DFT results

| formula | space group | system | theory | result | experiment |
|---|---|---|---|---|---|
| NiAgSn2 | #164 | (01-12) surface, treated as non-magnetic | r²SCAN | specific surface energy 0.99 J m-2 | - |
| alpha-Cu3V2O8 | - | - | r²SCAN | volumetric mass density 4.50 g/cm³; formation energy ΔE_cp relative to the most competing phases 7 meV atom⁻¹ | density 4.5 g/cm³ (mcbirneyite, calculated from X-ray cell) |
| Bi2O2Se | #139 | - | r2SCAN+rVV10 | average volume per atom 18.4 Å^3/atom | volume 18.49 Å³/atom (diffraction) |
| ZrPt | #63 | - | r²SCAN | average volume per atom 19.1 Å^3/atom | ZrPt (Pm-3m): volume 18.13 Å³/atom (diffraction) |